First-principles data

Q: What does HSE06 hybrid DFT give for monoclinic Mg7CdZn56O64 in Cm?
A: The computed band gap Eg is 2.74 eV.

Task: estimate the r2SCAN meta-GGA result for cubic ZnBe3Se4 in P-43m.
Answer: computed band gap Eg 3.17 eV

Task: estimate the r2SCANh result for cubic ZrOSe in P2_13.
Answer: computed band gap Eg 2.98 eV

Q: What does PBE0 give for triclinic CuZr3(P2O7)4 in P1?
A: The computed band gap Eg is 2.20 eV.

Q: What does HSE06 hybrid DFT give for orthorhombic Cs2LiVO4 in Cmc2_1?
A: The computed band gap Eg is 5.63 eV.
Experimentally, it has a band gap of 3.7 eV (orthorhombic Cmc21, powder, UV-vis-NIR diffuse reflectance).

Task: estimate the r2SCAN meta-GGA result for orthorhombic CaTaO2N in Pmc2_1.
Answer: computed band gap Eg 2.01 eV
Measurements on CaTaO2N (perovskite, Pnma) find an optical gap of 2.4 eV (powder, from absorption onset wavelength, diffuse reflectance).

Task: estimate the HSE06 hybrid DFT result for Li2AgF4 in C2/c.
Answer: computed band gap Eg 2.88 eV

Q: What does r2SCAN meta-GGA give for cubic Mg3HgS4 in P-43m?
A: The computed band gap Eg is 2.40 eV.

Q: What does r2SCAN0 give for hexagonal La2Si3O9 in P6_3/m?
A: The computed band gap Eg is 7.19 eV.

Task: estimate the r2SCAN+U result for trigonal SrFe2O6 in P-31m.
Answer: computed band gap Eg 1.68 eV

Task: estimate the r2SCAN+rVV10 result for pyrochlore Y2Hf2O7.
Answer: computed band gap Eg 3.69 eV

Task: estimate the HSE06 hybrid DFT result for tetragonal Y2Te5 in P4/nmm.
Answer: computed band gap Eg 0.00 eV

Task: estimate the r2SCANh result for tetragonal BaZrN2 in P4/nmm.
Answer: computed band gap Eg 2.10 eV
In the lab, BaZrN2 (P4/nmm) shows a band gap of 1.97 eV (polycrystal, optical absorption edge).

Q: What does DD-RSH-CAM give for monoclinic AlCl3 in C2/m?
A: The computed band gap Eg is 8.84 eV.

Q: What does HSE06 hybrid DFT give for RbPrTe4 in P4/nbm (remark: 4f levels left out)?
A: The computed band gap Eg is 0.83 eV.

Q: What does r2SCAN meta-GGA give for Ca23Ge4AsO32 in P1?
A: The computed band gap Eg is 0.87 eV.

Task: estimate the HSE06 hybrid DFT result for rhombohedral CsUF6 in R-3.
Answer: computed band gap Eg 4.33 eV

Task: estimate the r2SCAN+rVV10 result for rhombohedral Ba2Ni2Ga in R-3m.
Answer: computed band gap Eg 0.00 eV

Q: What does HSE06 hybrid DFT give for monoclinic Cu2HgGeTeS3 in Cm?
A: The computed band gap Eg is 0.91 eV.

Q: What does r2SCAN+rVV10 give for tetragonal Ba9In4 in I4/m?
A: The computed band gap Eg is 0.00 eV.

Q: What does r2SCAN meta-GGA give for UPtSn in P-62m?
A: The computed band gap Eg is 0.00 eV.

Task: estimate the r2SCAN meta-GGA result for monoclinic Ca4GaNbO8 in P2_1/c.
Answer: computed band gap Eg 3.90 eV

Task: estimate the HSE06 hybrid DFT result for V6O11 in P-1.
Answer: computed band gap Eg 0.00 eV

Task: estimate the G0W0 with spin-orbit coupling result for monoclinic Bi15ScO24 in Pm.
Answer: computed band gap Eg 2.66 eV